DFT results

Task: estimate the revPBE result for LaBiAl2O6 in I-42m (remark: doubtful: it includes the strain energy of another functional's geometry).
Answer: formation enthalpy -2.47 eV atom⁻¹

Q: What does revPBE give for Nb3AlC2 in P6_3/mmc?
A: The electronic density of states near the Fermi level (within about 0.4 eV) is 0.309 states/eV per atom.

Q: What does PET-OMAD-S (machine-learned potential) give for Nb2NPO in P2/m?
A: The Voigt–Reuss–Hill shear modulus is 46.70 GPa and the Young's modulus (Voigt–Reuss–Hill average) is 126.8 GPa.

Task: estimate the MACE-MPA-0+D3(BJ) (machine-learned potential) result for AlB7N8 in Cmm2 (-1.5% uniaxial strain along [100]) (remark: doubtful: it relaxed to a cell whose proportions differ from the given one's by over 8%).
Answer: atomic volume 10.3 Å³/atom

Task: estimate the DFT-PBE result for V3Sb2 in R-3m (+1% biaxial strain in the (0001) plane).
Answer: atomic volume 18.3 Å³/atom

Q: What does PW91 give for a sheet of SnBrI (on the lattice of PbBrI) (remark: doubtful)?
A: The electron affinity χ is 3.86 eV.

Task: estimate the DFT-PBEsol result for Ti4HfCN4 in R3m (-1.5% biaxial strain in the (0001) plane).
Answer: atomic volume 9.7 Å³/atom

Task: estimate the DFT-HSE06 result for InGaAs2 in P3m1.
Answer: computed band gap 0.19 eV
Experimentally, Ga0.5In0.5As (alloy, F-43m) has a band gap of 0.72 eV (polycrystal, 300 K, direct, n = 5e16 to 2.5e18 cm-3, photoconductivity).

Q: What does DFT-PBE give for Gd3AlGe in Pm-3m?
A: The density ρ is 5.840 g/cm^3, the average nearest-neighbour interatomic distance is 2.954 angstrom, the cell length a is 5.457 angstrom and the average Ge-site bond length (6 nearest neighbors) is 2.728 angstrom.

Q: What does PET-OMAD-S (machine-learned potential) give for Ta3AlC2 in P63/mmc (-2.25% biaxial strain in the (0001) plane, other dimensions held)?
A: The strain energy is 21.20 meV atom⁻¹ and the ⟨σ∥⟩ (tension positive) is -12.32 GPa.

Q: What does DFT-PBE give for TiTaAl2 in P3m1 (+1.2% biaxial strain in the (0001) plane)?
A: The cell length a is 2.976 angstrom, the c lattice constant is 27.33 angstrom, the density ρ is 6.723 g/cm^3, the average nearest-neighbour interatomic distance is 2.836 angstrom, the shortest Al–neighbor distance in the first coordination shell is 2.806 angstrom and the distance from aluminum to the furthest atom in its first coordination sphere is 2.976 angstrom.

Q: What does DFT-PBEsol give for Hf5CB4 in R-3m?
A: The formation enthalpy is -0.54 eV atom⁻¹.

Task: estimate the DFT-PBE result for ZnTe in P63/mmc.
Answer: atomic volume 24.2 Å³/atom
Measurements on ZnTe (F-43m) find a volume of 28.08 Å³/atom (diffraction).

Task: estimate the DFT-PBEsol result for WGe2SiO8 in C2 (remark: doubtful).
Answer: hole effective mass (harmonic mean over directions) 7.833 m_0

Task: estimate the WC result for Cd2SeTe in R3m.
Answer: atomic volume 30.9 Å³/atom

Q: What does DFT-r2SCAN give for CdZn5Te6 in P3m1?
A: The atomic volume is 29.6 Å³/atom.

Task: estimate the HSE03 result for a sheet of In3GaS4 (-1% biaxial strain in its plane).
Answer: computed min. direct gap 2.992 eV

Q: What does DFT-r2SCAN give for KAlTi2O6 in Amm2 (on the lattice of KAlZr2O6)?
A: The electron effective mass is 2.10 m_0.

Task: estimate the PBE+D3(BJ) result for PbSiP2 in P3m1 (at 2 GPa).
Answer: atomic volume 24.1 Å³/atom

Task: estimate the DFT-PBE result for PbSi5C3Ge3 in P3m1 (+0.75% uniaxial strain along [1-100]).
Answer: electronic density of states near the Fermi level (within about 0.4 eV) 0.103 states/eV per atom

Q: What does DFT-PBEsol give for VCoSi in Pnma (+1% biaxial strain in the (001) plane)?
A: The electronic density of states near the Fermi level (within about 0.4 eV) is 0.810 states/eV per atom.

Task: estimate the DFT-PBE result for SnGe in F-43m.
Answer: density ρ 5.318 g/cm^3, average nearest-neighbour interatomic distance 2.687 angstrom, cell length a 6.206 angstrom and average Sn-site bond length (4 nearest neighbors) 2.687 angstrom

Task: estimate the DFT-PBEsol result for BaCaVO4 in I4mm (on the lattice of SrCaVO4).
Answer: net magnetization 0.11 μB/atom

Task: estimate the DFT-PBE result for Sr2FeTeO6 in Fm-3m.
Answer: highest spin magnetic moment among all atomic sites 3.621 μ_B

Q: What does HSE06@PBE give for Mg3ZnO4 in Pmm2 (-0.75% biaxial strain in the (010) plane)?
A: The computed min. direct gap is 4.513 eV.

Task: estimate the DFT-PBEsol result for tetragonal PbTiO3 in P4mm.
Answer: cell length a 3.875 angstrom, c lattice constant 4.207 angstrom, density ρ 7.968 g/cm^3, average nearest-neighbour interatomic distance 1.996 angstrom, shortest Ti–neighbor distance in the first coordination shell 1.773 angstrom and distance from titanium to the furthest atom in its first coordination sphere 1.970 angstrom
In the lab, PbTiO3 (P4mm) shows a = 3.9, c = 4.151 Å (diffraction) and a density of 7.9 g/cm³ (single crystal).

Q: What does PET-OMat-S+D3(BJ) (machine-learned potential) give for VNbO5 in Pm?
A: The atomic volume is 12.6 Å³/atom.

Task: estimate the DFT-PBE result for Co3Ni2Si10 in C2/m (-2.4% biaxial strain in the (001) plane).
Answer: cell length a 12.31 angstrom, b 3.709 angstrom, c lattice constant 9.363 angstrom, density ρ 5.035 g/cm^3, average nearest-neighbour interatomic distance 2.290 angstrom and shortest Ni–neighbor distance in the first coordination shell 2.299 angstrom

Task: estimate the SCAN result for Mg2TiGeO6 in R3 (remark: doubtful: it includes the strain energy of another functional's geometry).
Answer: formation enthalpy -2.84 eV atom⁻¹

Q: What does DFT-r2SCAN give for Mg3SbBi in P3m1 (-1.6% biaxial strain in the (0001) plane)?
A: The strain energy is 4.635 meV atom⁻¹ and the ⟨σ∥⟩ (tension positive) is -1.770 GPa.

Task: estimate the DFT-PBEsol result for RbNaLi2Cl6 in Pmm2.
Answer: atomic volume 23.2 Å³/atom

Q: What does PBE+D3(BJ) give for TaSn2Se6 in P-3m1 (+3% biaxial strain in the (0001) plane)?
A: The atomic volume is 25.0 Å³/atom.